We ran r2SCAN+D3(BJ)-ATM+SOC on GaAl4PAs4 in Imm2 and found that its volume is 22.1 Å³ per atom.
When monoclinic Ba$_{2}$V$_{3}$O$_{9}$ in P2$_{1}$ is calculated with SevenNet-0 (machine-learned potential), the volume is 16.0 Å³ per atom. Measurements on it find a volume of 14.70 Å³/atom (diffraction).
We ran r2SCAN on CsAuS in Cmcm and found that its volume is 34.0 Å³ per atom.
When rhombohedral ZrTi$_{3}$S$_{8}$ in R$\bar{3}$m is calculated with r2SCAN+D3(BJ), the volume is 20.6 Å³ per atom.
We ran PBEsol on monoclinic NaIn$_{2}$I$_{2}$Cl in C2/c and found that its volume is 32.0 Å³ per atom.
We ran r2SCAN+SOC on CdRbSbBr3Cl3 in No. 1 and found that its volume is 35.3 Å³ per atom.
We ran OFR2 on cubic NiCu in Pm$\bar{3}$m and found that its volume is 10.8 Å³ per atom.
We ran r2SCAN on tetragonal VMn$_{2}$Al in I4/mmm (remark: doubtful) and found that its volume is 13.9 Å³ per atom.
When HfZrS4 in P2/m (-2% uniaxial strain along [010]) is calculated with r2SCAN+rVV10, the volume is 22.6 Å³ per atom.
We ran PET-MAD-S 1.6 (machine-learned potential) on NbAlC in P4/nmm and found that its volume is 12.8 Å³ per atom.
We ran PBEsol on tetragonal TaRh in P4/mmm and found that its volume is 15.4 Å³ per atom.
When trigonal GeSiC in P3m1 (external pressure of 3 GPa) is calculated with PET-OMat-S (machine-learned potential), the volume is 13.9 Å³ per atom.
We ran PBEsol on Ga3AlAs2Sb2 in R3m (+2% uniaxial strain along [1-100]) and found that its volume is 26.0 Å³ per atom.
When rhombohedral In$_{3}$N$_{2}$ in R$\bar{3}$m is calculated with r2SCAN+D3(BJ), the volume is 15.1 Å³ per atom.
We ran PET-OMAD-S (machine-learned potential) on tetragonal Hf$_{2}$PdCu in P4/mmm and found that its volume is 17.0 Å³ per atom.
We ran r2SCAN on monoclinic scandium(III) telluride in C2/c and found that its volume is 30.3 Å³ per atom. Measurements on Sc2Te3 (Fddd) find a volume of 29.41 Å³/atom (298 K, diffraction).
When K4Na3LiS2Se2 in Fmm2 is calculated with PBEsol, the volume is 25.8 Å³ per atom.
We ran PET-OMat-S (machine-learned potential) on orthorhombic Mg$_{2}$Al$_{5}$In in C222 and found that its volume is 19.1 Å³ per atom.
We ran HISS on rhombohedral Sc$_{2}$ZnAl$_{3}$ in R$\bar{3}$m and found that its volume is 17.7 Å³ per atom.
When NiAs-type IrSn (external pressure of 6 GPa) is calculated with optB86b-vdW, the volume is 18.9 Å³ per atom. When IrSn (P63/mmc) at ambient pressure is measured, the volume is 19.05 Å³/atom (diffraction).
We ran mBEEF on hexagonal Na$_{3}$Sr$_{3}$P$_{2}$Sb in P$\bar{6}$2m and found that its volume is 27.3 Å³ per atom.
When monoclinic Ca$_{2}$Zn$_{2}$SeS$_{3}$ in C2 is calculated with PET-OMAD-S (machine-learned potential), the volume is 22.2 Å³ per atom.
When monoclinic NiPt$_{5}$Cu$_{4}$Ga$_{2}$ in C2/m (external pressure of 12 GPa) is calculated with LDA, the volume is 12.4 Å³ per atom.
We ran r2SCAN on tetragonal ZrNbAs in I4/mmm (under biaxial strain of +1.6% in the (001) plane) and found that its volume is 18.9 Å³ per atom.